Simulation summary

ordered Mg0.5Zn0.5SiO3 in P2_1/c
functional: DFT (r2SCAN)
formation energy: -2.75 eV/atom

Rb2(N3)I in I4/mmm
functional: r2SCAN+rVV10
magnetic moment: 0.00 μB/atom

ordered Ge0.5Si0.5O2 in I-4
functional: a calculation of effective masses (r2SCAN on HSE06's structure, without spin-orbit coupling)
hole mass in the lightest direction: 12.73 mₑ
hole mass in the heaviest direction: 14.26 mₑ
holes' distance to the next band at their edge: 0.16 eV
electrons' least distance to the next band, among the states near their edge: 3.85 eV
holes' least distance to the next band, among the states near their edge: 0.00 eV

Ba2ThS6 in P4_2/nmc
functional: hybrid DFT (HSE06)
calculated least direct gap: 2.33 eV
experiment: band gap = 2.46 eV (optical measurement)